DFT results

formula; space group; method; cell volume per atom [A^3/atom]; lab value
CsTmCdTe3; Cmcm, No. 63; revPBE+D3; 36; volume = 36.54 Å³/atom (293 K, diffraction)
MnWO4; P2/c; HSEsol; 11; volume = 11.50 Å³/atom (diffraction)
orthorhombic LiCuVO4; -; LDA; 10; volume = 10.26 Å³/atom (diffraction)
T′-Nd2CuO4; I4/mmm, No. 139; vdW-DF-cx; 13; volume = 13.57 Å³/atom (293 K, diffraction)
Heusler Ni2HfAl; Fm-3m; rVV10; 14; -
spinel ZnCr2O4; -; PBE+D3; 10; volume = 10.32 Å³/atom (298 K, diffraction)
post-perovskite CaIrO3; -; LAK; 12; volume = 11.31 Å³/atom (205 K, diffraction)
Ti2SnC MAX phase; P63/mmc; r²SCAN+rVV10; 15; -
α-KHF2; I4/mcm, No. 140; HSE06; 14; volume = 13.68 Å³/atom (diffraction)
CsNbB2O6; Pmn2_1, No. 31; vdW-DF3-opt2; 15; volume = 14.58 Å³/atom (diffraction)
hydroxyl topaz (Al2SiO4(OH)2); Pnma, No. 62; r²SCAN0; 8; -
C54-TiSi2; -; AM05; 14; volume = 14.14 Å³/atom (diffraction)
TbB2; P6/mmm, No. 191; revTPSS; 12; volume = 12.20 Å³/atom (diffraction)
alpha-MoSi2; I4/mmm; vdW-DF2; 14; volume = 13.42 Å³/atom (diffraction)
antifluorite Rb2O; -; PET-MAD (a learned potential that was trained on r²SCAN), at its own relaxed structure and not DFT's; 26; volume = 25.52 Å³/atom (diffraction)
TlBiS2; R-3m, No. 166; HSE06; 27; volume = 26.59 Å³/atom (295 K, diffraction)
Zn2Mo3O8; P63mc; revTPSS; 11; volume = 11.00 Å³/atom (18 K, diffraction)
Zr5Pb3; P6_3/mcm, No. 193; SCAN; 23; volume = 23.04 Å³/atom (diffraction)
A15 V3Ir; -; r²SCAN0; 13; volume = 13.70 Å³/atom (diffraction)
GaCl3; C2/m; vdW-DF3-opt2; 28; volume = 29.31 Å³/atom (diffraction)
C14 LaOs2; -; PBEsol; 19; LaOs2 (Fd-3m): volume = 19.29 Å³/atom (diffraction)
Cd12Ge17B8O58; P-4; PBE; 12; volume = 11.02 Å³/atom (293 K, diffraction)
titanite-type CaSi2O5; -; B3LYP; 10; volume = 10.00 Å³/atom (diffraction)
K2EuGeSe5; P2_1/c, No. 14; AM05; 29; volume = 29.22 Å³/atom (167 K, diffraction)
Cu2MgSiS4; Pmn2_1, No. 31; SCAN; 18; volume = 18.83 Å³/atom (293 K, diffraction)
PbVO3Cl; Pnma, No. 62; rVV10; 16; -
beta-NaFeO2-type LiGaS2; -; LDA; 19; volume = 20.01 Å³/atom (diffraction)
chalcopyrite CuGaS2; -; r²SCAN+D3; 18; volume = 18.72 Å³/atom (diffraction)
CsSbSe2; P2_1/c, No. 14; PBE; 38; volume = 35.65 Å³/atom (diffraction)
Li3N; P6/mmm, No. 191; LAK; 11; volume = 11.36 Å³/atom (diffraction)
CsCl-type ScAu; -; PBE; 20; volume = 19.14 Å³/atom (diffraction)
TlAgTe2; I-4m2; SCAN; 29; volume = 29.23 Å³/atom (diffraction)